We ran r²SCAN on orthorhombic Hf3InN (space group Cmcm) and found that its mean atomic volume is 17.7 A^3/atom. We ran r²SCAN on CuPt-ordered Ga2PAs (space group R3m) and found that its mean atomic volume is 21.5 A^3/atom. We ran r²SCAN on cubic RuPdGaAl (space group F-43m) and found that its mean atomic volume is 13.7 A^3/atom. We ran PBEsol on rhombohedral GaAlB3N5 (space group R3m) (biaxial ε∥ = +0.75%, (0001) plane) and found that its mean atomic volume is 7.9 A^3/atom. When rhombohedral Mo3C2P (space group R32) is calculated with PET-OMAD-S (machine-learned potential), the mean atomic volume is 11.6 A^3/atom. When monoclinic ZrW2S5Se (space group Cm) (at p = 6 GPa) is calculated with GFN1-xTB (tight binding), the mean atomic volume is 17.2 A^3/atom. We ran PBEsol on trigonal VInBiF6 (space group P3) (remark: doubtful: two programs disagree under PBEsol) and found that its mean atomic volume is 16.8 A^3/atom. When Sr2Sn (space group Fm-3m) is calculated with r²SCAN, the mean atomic volume is 42.8 A^3/atom. As measured, Sr2Sn (Pnma) has a volume of 37.95 Å³/atom (diffraction). We ran r²SCAN on orthorhombic RbNa2H3 (space group Immm) (ε_[001] = +0.75%, uniaxial) and found that its mean atomic volume is 18.4 A^3/atom. We ran MS-B86bl on cubic Mn3ZnC (space group Pm-3m) and found that its mean atomic volume is 12.3 A^3/atom. When tetragonal La2YGe (space group P4/mmm) is calculated with PET-OMAD-S (machine-learned potential), the mean atomic volume is 26.3 A^3/atom. When orthorhombic Nb2Ti2CN2 (space group Imm2) is calculated with r²SCAN, the mean atomic volume is 11.6 A^3/atom. When cubic HfGe (space group Fm-3m) is calculated with r²SCAN, the mean atomic volume is 19.9 A^3/atom. When tetragonal Hf2AgCu (space group P4mm) is calculated with PBEsol, the mean atomic volume is 17.6 A^3/atom. We ran r²SCAN on zincblende zinc monoxide and found that its mean atomic volume is 11.8 A^3/atom. Experiment gives ZnO (P63mc) a volume of 11.90 Å³/atom (293 K, diffraction). We ran PBEsol on MgHg4S5 (space group I-4m2) and found that its mean atomic volume is 24.8 A^3/atom. When trigonal In2Ga4P3Sb3 (space group P3m1) is calculated with r2SCANh, the mean atomic volume is 26.1 A^3/atom. When orthorhombic Ta3Au (space group Cmmm) is calculated with PET-OMAD-S (machine-learned potential), the mean atomic volume is 17.4 A^3/atom. When Ta3Au (Pm-3n) is measured, the volume is 17.78 Å³/atom (diffraction). We ran r²SCAN on orthorhombic V2MoO8 (space group Cmm2) (ε_[001] = +2%, uniaxial) and found that its mean atomic volume is 13.3 A^3/atom. Experimentally, unstrained V2MoO8 (Cmm2) has a volume of 13.18 Å³/atom (diffraction). We ran OFR2 on L12 Ni3Sn (biaxial ε∥ = -1.5%, (001) plane) and found that its mean atomic volume is 12.3 A^3/atom. Measurements on unstrained Ni3Sn (Pm-3m) find a volume of 13.03 Å³/atom (diffraction). We ran LDA on Ta6SeS (space group Pm-3) and found that its mean atomic volume is 16.0 A^3/atom. When rhombohedral InAl4N2P3 (space group R3m) (biaxial ε∥ = +3%, (10-10) plane) is calculated with SevenNet-l3i5 (machine-learned potential), the mean atomic volume is 18.0 A^3/atom. When rhombohedral BaCaSe2O6 (space group R-3) is calculated with r²SCAN, the mean atomic volume is 16.8 A^3/atom. When tetragonal LaIrSi (space group P4/nmm) is calculated with vdW-DF-cx, the mean atomic volume is 20.8 A^3/atom. Measurements on LaIrSi (P213) find a volume of 21.47 Å³/atom (diffraction). When monoclinic CsLiMgO2 (space group C2/m) is calculated with LDA, the mean atomic volume is 14.4 A^3/atom. When rhombohedral Mg2SeTe (space group R-3m) (biaxial ε∥ = -0.8%, (0001) plane) is calculated with WC, the mean atomic volume is 23.2 A^3/atom. We ran PET-OMat-S (machine-learned potential) on monoclinic LaAlPAs (space group Cm) and found that its mean atomic volume is 26.3 A^3/atom. When Cd4HgSe5 (space group R3m) is calculated with LDA, the mean atomic volume is 27.7 A^3/atom. We ran MEAM (force field) on titanium(III) nitride (biaxial ε∥ = -1.2%, (111) plane) and found that its mean atomic volume is 9.4 A^3/atom. In the lab, unstrained TiN (Fm-3m) shows a volume of 9.49 Å³/atom (diffraction). We ran r²SCAN on SrPtGe2Si (space group I4mm) and found that its mean atomic volume is 19.8 A^3/atom. We ran SCAN+rVV10 on tetragonal SrCaF4 (space group P4/mmm) and found that its mean atomic volume is 14.6 A^3/atom. When trigonal LuZrPd2Sb2 (space group P-3m1) is calculated with HSE06, the mean atomic volume is 20.6 A^3/atom.